{"formula": "tetragonal Ta2Ti2GeSi", "sg": "P4mm", "case": "on the lattice of Zr2Ti2GeSi", "xc": "HSE06", "density of states within about 0.2 eV of the Fermi level [states/eV per atom]": 0.559}
{"formula": "tetragonal Sr5Ga", "sg": "P4/mmm", "case": "on the lattice of Ca5Ga", "xc": "HISS", "density of states within about 0.2 eV of the Fermi level [states/eV per atom]": 0.606}
{"formula": "cubic CaCd2La", "sg": "Fm-3m", "xc": "HSE06", "density of states within about 0.2 eV of the Fermi level [states/eV per atom]": 0.516, "mean Fermi velocity [10⁵ m/s]": 6.296}
{"formula": "orthorhombic W3MoC4", "sg": "Pmm2", "xc": "LDA", "density of states within about 0.2 eV of the Fermi level [states/eV per atom]": 0.178}
{"formula": "hexagonal LuPdSi", "sg": "P6_3/mmc", "xc": "r²SCAN", "remark": "doubtful", "density of states within about 0.2 eV of the Fermi level [states/eV per atom]": 0.623}
{"formula": "cubic ErCu4Zn", "sg": "F-43m", "xc": "PBEsol", "density of states within about 0.2 eV of the Fermi level [states/eV per atom]": 1.266, "spin polarisation near the Fermi level [%]": -61.53, "largest spin moment on one atom [μB]": 2.587}
{"formula": "ZrNbAl4", "sg": "F-43m", "xc": "r²SCAN", "density of states within about 0.2 eV of the Fermi level [states/eV per atom]": 0.373}
{"formula": "tetragonal PdPtNi2GeSi", "sg": "P4mm", "xc": "SG4", "density of states within about 0.2 eV of the Fermi level [states/eV per atom]": 0.174, "shear modulus (Hill average) [GPa]": 67.67, "Young's modulus (Hill average) [GPa]": 183.5, "elastic constant C11 [GPa]": 265.5, "elastic constant C12 [GPa]": 190.9, "elastic constant C13 [GPa]": 161.3}
{"formula": "orthorhombic LaYRhGe", "sg": "Amm2", "xc": "HSE06", "density of states within about 0.2 eV of the Fermi level [states/eV per atom]": 0.494, "mean Fermi velocity [10⁵ m/s]": 3.668, "shear modulus (Hill average) [GPa]": 38.18, "Young's modulus (Hill average) [GPa]": 98.63, "Poisson's ratio (Hill average)": 0.292, "longitudinal speed of sound in a polycrystal [km/s]": 4.302}
{"formula": "cubic TiCuPtAl", "sg": "F-43m", "xc": "SCAN", "density of states within about 0.2 eV of the Fermi level [states/eV per atom]": 0.356, "mean Fermi velocity [10⁵ m/s]": 2.670}
{"formula": "orthorhombic Ti3Al5", "sg": "Pmmm", "xc": "SCAN", "density of states within about 0.2 eV of the Fermi level [states/eV per atom]": 0.534}
{"formula": "SrAgGa3", "sg": "I4mm", "xc": "r2SCAN-L", "density of states within about 0.2 eV of the Fermi level [states/eV per atom]": 0.342}
{"formula": "tetragonal Ti2InAlC", "sg": "P4/mmm", "case": "on the lattice of Sc2InAlC", "xc": "PBEsol", "density of states within about 0.2 eV of the Fermi level [states/eV per atom]": 0.970, "Drude plasma energy (mean over directions) [eV]": 3.592, "Drude plasma energy (in the basal plane) [eV]": 3.626, "Drude plasma energy (along c) [eV]": 3.524, "resistivity times mean free path, ρλ (mean over directions) [10⁻¹⁶ Ω m²]": 12.09, "resistivity times mean free path, ρλ (in the basal plane) [10⁻¹⁶ Ω m²]": 12.63}
{"formula": "Sr2CuZn", "sg": "R3m", "case": "+3.6% uniaxial strain along [11-20]", "xc": "vdW-DF3-opt2", "density of states within about 0.2 eV of the Fermi level [states/eV per atom]": 0.681, "mean Fermi velocity [10⁵ m/s]": 4.893}
{"formula": "tetragonal ZrNi2Si2", "sg": "I4/mmm", "xc": "r2SCAN+SOC", "density of states within about 0.2 eV of the Fermi level [states/eV per atom]": 0.549}
{"formula": "orthorhombic WMo2", "sg": "Cmcm", "xc": "MS-PBEl", "density of states within about 0.2 eV of the Fermi level [states/eV per atom]": 0.540}
{"formula": "Hf3NbN4", "sg": "I4/mmm", "xc": "optB88-vdW", "density of states within about 0.2 eV of the Fermi level [states/eV per atom]": 0.381}
{"formula": "gamma-MoC", "sg": "P-6m2", "case": "+3% biaxial strain in the (10-10) plane", "xc": "MS2", "density of states within about 0.2 eV of the Fermi level [states/eV per atom]": 0.213, "mean Fermi velocity [10⁵ m/s]": 5.214, "energy relative to the unstrained cell [meV/atom]": 43.79, "mean in-plane stress, positive in tension [GPa]": 21.78}
{"formula": "cubic Mg2Sc6C", "sg": "Fm-3m", "xc": "HISS", "density of states within about 0.2 eV of the Fermi level [states/eV per atom]": 0.402, "shear modulus (Hill average) [GPa]": 47.08, "Young's modulus (Hill average) [GPa]": 113.8, "elastic constant C11 [GPa]": 98.66, "elastic constant C12 [GPa]": 48.33, "elastic constant C44 [GPa]": 71.51}
{"formula": "hexagonal Nb4InAlC2", "sg": "P-6m2", "xc": "HSE06", "density of states within about 0.2 eV of the Fermi level [states/eV per atom]": 0.355}
{"formula": "rhombohedral HfV2C2", "sg": "R-3m", "xc": "AM05", "density of states within about 0.2 eV of the Fermi level [states/eV per atom]": 0.420}
{"formula": "tetragonal VRu2Zn", "sg": "P4/mmm", "xc": "LDA", "density of states within about 0.2 eV of the Fermi level [states/eV per atom]": 0.665, "mean Fermi velocity [10⁵ m/s]": 3.596}
{"formula": "cubic manganese monogermanide", "sg": "P2_13", "case": "at 15 GPa", "xc": "rMS-RPBEl", "density of states within about 0.2 eV of the Fermi level [states/eV per atom]": 0.364, "spin polarisation near the Fermi level [%]": -32.15, "largest spin moment on one atom [μB]": 2.188, "experiment": "MnGe (B20 cubic, P213) at ambient pressure: ordered moment = 1.83 μB (for Mn, 10 K, neutron powder diffraction)"}
{"formula": "trigonal MoPt2Au2", "sg": "P-3m1", "case": "-1% uniaxial strain along [1-100]", "xc": "PBEsol", "density of states within about 0.2 eV of the Fermi level [states/eV per atom]": 0.859, "energy relative to the unstrained cell [meV/atom]": 0.886, "uniaxial stress, positive in tension [GPa]": -1.387}